Simulation summary

3R-MoS2 (space group R3m) / HSE06@PBE / calculated energy gap 1.25 eV
ordered In₀.₅Ga₀.₅N (space group Cm) / PET-MAD-S 1.6+D3(BJ) (machine-learned potential) / cell volume per atom 13.2 Å³/atom
ScCu₃In₂O₆(010) surface (space group C2/m), d_slab = 14.8 Å / DFT-PBEsol / electron affinity (EA) 3.70 eV
Au₈PbGe₃ (space group P4̄m2) / DFT-PBEsol / average DOS within approximately ±0.4 eV of the Fermi level 0.397 states/eV per atom / highest zone-center phonon frequency of the computed cell 216.4 cm⁻¹
body-centered cubic Mo / DFT (r2SCAN) / cell volume per atom 15.7 Å³/atom [lab value: volume 15.58 Å³/atom (diffraction)]
ordered Sc₀.₅In₀.₅N(112̄0) surface (space group R3̄m), d_slab = 6.6 Å / DFT-PBE / VBM depth below vacuum 4.36 eV
ordered Mg₀.₅Zn₀.₅O(010) surface (space group Pmc2₁), d_slab = 17.0 Å / rigid-ion Morse (force field) / E_surf 1.23 J/m2
AgNiAl(110) surface (space group I4mm), d_slab = 6.4 Å / DFT (r2SCAN) / average DOS within approximately ±0.2 eV of the Fermi level 0.382 states/eV per atom
GeSiCSn (space group Pmn21), neutral Sn vacancy, 32-atom cell / DFT-PBEsol (remark: doubtful) / total spin moment per cell 0.204 μ_B / maximum site-projected spin moment 0.019 μ_B
SnSi₂N₄(010) surface (space group P2₁/m), d_slab = 6.1 Å / HSE06@PBE / VBM depth below vacuum 6.70 eV
ordered Sn₀.₂₅Si₀.₇₅C(112̄0) surface (space group P3m1), d_slab = 6.4 Å / PET-OMat-S (machine-learned potential) / E_surf 1.91 J/m2
ordered CdS₀.₈Se₀.₂(100) surface (space group Imm2), d_slab = 8.3 Å / DFT-PBEsol / electron affinity (EA) 4.34 eV
ordered Hg₀.₇₅Zn₀.₂₅Te (space group P4̄3m), Bi replacing Te, site fraction 1/16 / PET-MAD-S 1.6 (machine-learned potential) / energy of substitution 1.28 eV
TaSiC2 (space group P63mc), Fe substituting for Si, 1 in 8 / DFT (LDA) / average DOS within approximately ±0.4 eV of the Fermi level 0.384 states/eV per atom / spin polarization ratio near the Fermi energy -2.51 % / total spin moment per cell 1.839 μ_B / maximum site-projected spin moment 1.778 μ_B
In₂AlAs₃(100) surface (space group I4̄m2), d_slab = 8.5 Å / DFT-PBE / VBM depth below vacuum 4.99 eV
TiHfCN (space group R3m), neutral vacancy on the C sublattice, vs. pure elements, 64 atoms/cell / DFT-PBE (remark: doubtful) / defect formation energy 1.58 eV